Pt5TlSi (space group P4/mmm, No. 123), (001)-plane biaxial strain: +2.25%
functional: SevenNet-0 (machine-learned potential)
V/N: 16.9 Å³/atom

MgPbZr2S6 (space group Pmm2, No. 25)
functional: PBEsol
V/N: 27.1 Å³/atom

Pb2VO4 (space group P42/mbc, No. 135)
functional: PBE+U
V/N: 16.7 Å³/atom

Mo2Ti2S7Se (space group P3m1, No. 156)
functional: PBE+D3(BJ)
V/N: 18.1 Å³/atom

rock-salt GaN (space group Fm-3m)
functional: SCAN
V/N: 9.4 Å³/atom
expt.: GaN (P63mc): volume 11.52 Å³/atom (diffraction)

ZrTa2C3 (space group C2/m, No. 12)
functional: PBE
V/N: 11.7 Å³/atom

Al (space group Cmcm, No. 63)
functional: LDA
V/N: 17.0 Å³/atom
expt.: Al (Fm-3m): volume 16.60 Å³/atom (diffraction)

TiNbSi2 (space group Pmm2, No. 25)
functional: PET-OMat-S (machine-learned potential)
V/N: 15.5 Å³/atom

Ruddlesden-Popper Ba2PbO4 (space group I4/mmm)
functional: PBEsol
V/N: 17.7 Å³/atom
expt.: volume 17.53 Å³/atom (diffraction)

HfZr3S2Se6 (space group Pm, No. 6)
functional: GFN1-xTB (tight binding)
remark: doubtful: it relaxed to a cell whose proportions differ from the given one's by over 8%
V/N: 24.0 Å³/atom

Sr2GaTaN4 (space group P4mm, No. 99)
functional: PBEsol
V/N: 14.9 Å³/atom

Pb4S3Se (space group R-3m, No. 166), (0001)-plane biaxial strain: -2%
functional: PET-OMat-S (machine-learned potential)
V/N: 27.3 Å³/atom

HfZrTi2O8 (space group Pmm2, No. 25)
functional: PBEsol
V/N: 10.4 Å³/atom

GaGe (space group I-4m2, No. 119)
functional: PBEsol
V/N: 18.3 Å³/atom

alpha-Sn (space group Fd-3m, No. 227)
functional: WC
V/N: 35.5 Å³/atom
expt.: volume 34.19 Å³/atom (diffraction)

AlTaO4 (space group Pbcn), -1.6% biaxial strain in the (010) plane
functional: PBEsol
V/N: 9.8 Å³/atom
expt.: unstrained AlTaO4 (Pbcn): volume 10.06 Å³/atom (diffraction)

Eu3Ni6Al2 (space group Im-3m, No. 229)
functional: PBE+U
V/N: 17.2 Å³/atom

ScVAlC (space group P-6m2)
functional: PET-OMat-S (machine-learned potential)
V/N: 14.4 Å³/atom

NbHf3O8 (space group P2/m), +2% uniaxial strain along [010]
functional: MACE-MPA-0 (machine-learned potential)
V/N: 12.7 Å³/atom

InGaAl2Se6 (space group Cm, No. 8)
functional: LDA
V/N: 26.6 Å³/atom

ZrFe6Si6 (space group P6/mmm, No. 191)
functional: PET-OMat-S (machine-learned potential)
remark: not the ground state
V/N: 12.3 Å³/atom

Cd2SSe (space group P3m1, No. 156), (0001)-plane biaxial strain: -1%
functional: PBE+D4
V/N: 26.8 Å³/atom

MgReAs2 (space group R3m)
functional: PBE
V/N: 24.3 Å³/atom

La3Tl (space group Pm-3m)
functional: PET-OMat-S (machine-learned potential)
V/N: 32.8 Å³/atom
expt.: volume 32.39 Å³/atom (diffraction)